Simulation summary

Measurements on Tb (P63/mmc) find a volume of 31.97 Å³/atom (diffraction). r2SCAN predicts that hcp Tb [P63/mmc] has a volume of 32.9 A^3/atom.
In experiments on TiBr4 (Pa-3), the formation enthalpy is -617.98 kJ/mol (298 K). rev-vdW-DF2 predicts that cubic TiBr4 has a formation energy from the elements of -1.19 eV per atom.
PBE gives cubic perovskite BaSnO3 a formation energy from the elements of -2.17 eV per atom.
Experiment gives HgTe (F-43m) a formation enthalpy of -32.2 kJ/mol (cubic, 298 K). SCAN predicts that cubic HgTe [F-43m, No. 216] has a formation energy from the elements of -0.16 eV per atom.
PBE gives IrSi3 [P63mc, No. 186] a formation energy from the elements of 0.08 eV per atom.
When GdPd3 (Pm-3m) is measured, the volume is 16.98 Å³/atom (diffraction). r2SCAN gives GdPd3 [Pm-3m, No. 221] a volume of 17.6 A^3/atom.
In experiments on Na2Ta4O11 (R-3c), the band gap is 4.3 eV (powder). r²SCAN0 gives Na2Ta4O11 [R-3c, No. 167] a calculated energy gap of 6.19 eV.
r2SCAN predicts that Rb3Ta2AsS11 [Cc, No. 9] has a cell length a of 14.646 Å, a unit cell dimension b of 13.159 Å, a c-axis lattice parameter of 9.747 Å and a β of 98.63 °.
Experimentally, LuCo3B2 (P6/mmm) has a Debye temperature of 476 K (calorimetric, specific heat). RPBE predicts that LuCo3B2 [P6/mmm, No. 191] has a longitudinal sound velocity of 6.23 km/s, a shear-wave speed of 3.62 km/s and a Debye temperature T_D of 539 K.
LAK gives Cu3Mg(OH)6Cl2 [P-3m1, No. 164] a formation energy from the elements of -1.30 eV per atom.
Measurements on Na2Ti3O7 (P21/m) find an optical gap of 3.7 eV (pristine, undoped, UV-vis diffuse reflectance). PBE0 predicts that Na2Ti3O7 [P21/m, No. 11] (geometry optimized with r2SCAN) has a calculated smallest valence-to-conduction band separation at the same k-point of 5.61 eV.
LC-ωPBE gives NaBa2Cu3S5 [C2/m, No. 12] (geometry optimized with r2SCAN) a calculated smallest valence-to-conduction band separation at the same k-point of 7.06 eV.
In experiments on YCl3 (C2/m), the cohesive energy is 4.64 eV per atom (heats of formation). diffusion Monte Carlo predicts that YCl3 [C2/m] (on the r2SCAN+rVV10 structure) has a cohesive energy of 4.76 eV per atom.
As measured, CdCO3 (R-3c) has a formation enthalpy of -750.6 kJ/mol (otavite, 298 K). HSE06 gives otavite (CdCO3) a formation energy from the elements of -1.42 eV per atom.
In the lab, B4C (R-3m) shows a formation enthalpy of -71 kJ/mol (298 K). r²SCAN0 gives rhombohedral B4C a formation energy from the elements of -0.05 eV per atom.
Experimentally, CuS0.5O2.5 (alloy, C2/m) has a saturation moment per atom of 0.0575 μB (along b, 1.5 K, neutron diffraction). revPBE+D3 gives Cu2O(SO4) [C2/m, No. 12] (remark: in its own antiferromagnetic order) a net spin moment of 0.00 Bohr magnetons per atom.